DFT results

α-SnO (P4/nmm)
functional: LDA
atomic volume: 16.6 Å^3/atom
lab value: volume 17.46 Å³/atom (diffraction)

CdZnSe2 (P3m1)
functional: PET-OMAD-S (machine-learned potential)
atomic volume: 25.2 Å^3/atom

MgSnP2 (Ima2)
functional: PET-OMat-S (machine-learned potential)
atomic volume: 22.0 Å^3/atom

ordered Mg0.5Zn0.5O (P3m1, trigonal), biaxially strained by +2% in the (10-10) plane, cell otherwise fixed
functional: PBE
mean NN distance: 2.020 Å
shortest bond length from Zn to its first coordination sphere: 2.033 Å
largest Zn–ligand distance in the first coordination shell: 2.036 Å

NbC (P6_3/mmc, hexagonal)
functional: rev-vdW-DF2
average DOS within approximately ±0.2 eV of the Fermi level: 0.461 states/eV per atom
avg. Fermi velocity vF: 5.830 10⁵ m/s

TaTiO4 (Cmmm, orthorhombic), external pressure of 10 GPa
functional: PBEsol
average DOS within approximately ±0.2 eV of the Fermi level: 0.577 states/eV per atom
max. atomic spin moment ms: 0.000 μ_B
DOS spin polarization near EF: 7.91 %

HgMnS2 (P3m1), on the lattice of HgZnS2
functional: PBE
frequency of the lowest Γ-point optical mode (negative values denote imaginary frequencies): 35.13 1/cm

ordered Ga0.5Al0.5N (P3m1, trigonal), biaxially strained by +2% in the (11-20) plane, cell otherwise fixed
functional: PBEsol
mean NN distance: 1.934 Å
shortest bond length from N to its first coordination sphere: 1.926 Å
largest N–ligand distance in the first coordination shell: 1.992 Å